Calculated properties

Co2FeIr6Zr3 in C2/m | vdW-DF-cx (remark: not the ground state) | net spin moment: 0.18 Bohr magnetons per atom
D019 SnFe3 in P6_3/mmc | DFT-LDA | net spin moment: 1.66 Bohr magnetons per atom [expt.: net moment 1.7 μB/atom (at 2 K, by SQUID magnetometry, on a single crystal)]
CuCoMn2Y2Ge4 in C222 | MVS | net spin moment: 0.87 Bohr magnetons per atom
ZnEuSi in P6_3/mmc | r²SCAN | net spin moment: 2.34 Bohr magnetons per atom
Ni2FeMn3 in P4/mmm, -3% (110) biaxial strain | PBEsol+SOC (remark: doubtful: the cells may be in different spin or electronic states, so their differences needn't come from the stated change) | net spin moment: 1.97 Bohr magnetons per atom
MnAu5 in P-62m, at 6 GPa | TM | net spin moment: 0.71 Bohr magnetons per atom
Pt3Co in C2/m, +1.2% (001) biaxial strain | r²SCAN | net spin moment: 0.79 Bohr magnetons per atom [expt.: unstrained Co0.25Pt0.75 (Pm-3m): saturation moment per atom 0.7 μB]
MoNaCs2F6 in Fm-3m | mBEEF | net spin moment: 0.30 Bohr magnetons per atom